DFT (PBEsol) run on Cu2SnSTeSe (P2_1, No. 4) finished: volume per atom = 23.3 A^3/atom
r2SCAN+D3(BJ)-ATM run on Zr3O (R-3c, No. 167) finished: volume per atom = 17.8 A^3/atom [measured: volume 17.83 Å³/atom (diffraction)]
r2SCAN meta-GGA run on Hf4RuAl (I422, No. 97) finished: volume per atom = 19.6 A^3/atom
DFT (PBEsol) run on BiTeO (I4/mmm, No. 139) finished: volume per atom = 23.3 A^3/atom
r2SCAN meta-GGA run on AgInRuH6 (P312, No. 149) finished: volume per atom = 10.1 A^3/atom
DFT-LDA run on Sc2SbAsO6 (R3m, No. 160), -0.8% biaxial strain in the (10-10) plane finished: volume per atom = 13.8 A^3/atom
r2SCAN meta-GGA run on YPd3Au2 (Cmmm) finished: volume per atom = 18.7 A^3/atom
HSE12s run on CdLa3O (Pm-3m, No. 221), +2% uniaxial strain along [110] finished: volume per atom = 26.8 A^3/atom
HSE06 hybrid DFT run on NaH2N (Cm) finished: volume per atom = 9.9 A^3/atom [measured: NaH2N (Fddd): volume 11.79 Å³/atom (diffraction)]
PET-OMAD-S (machine-learned potential) run on zircon-type HfSiO4, at 15 GPa finished: volume per atom = 10.1 A^3/atom [measured: HfSiO4 (I41/amd) at ambient pressure: volume 10.73 Å³/atom (diffraction)]
DFT-LDA run on ordered ZnS0.25Se0.5Te0.25 (I-42m, No. 121), -2% uniaxial strain along [001] finished: volume per atom = 22.1 A^3/atom
HSE06 hybrid DFT run on KFeO3 (R3, No. 146) finished: volume per atom = 13.2 A^3/atom
MACE-MPA-0 (machine-learned potential) run on CuAgGeS2Te (P1) finished: volume per atom = 23.6 A^3/atom
PET-MAD-S 1.6 (machine-learned potential) run on Cd2ZnS3 (P6_3mc, No. 186) finished: volume per atom = 23.4 A^3/atom
DFT (PBEsol) run on NaNbSe3 (R-3, No. 148) finished: volume per atom = 25.1 A^3/atom
SevenNet-l3i5+D3(BJ) (machine-learned potential) run on SrZnC2O6 (R-3, No. 148), -0.75% biaxial strain in the (10-10) plane finished: volume per atom = 11.7 A^3/atom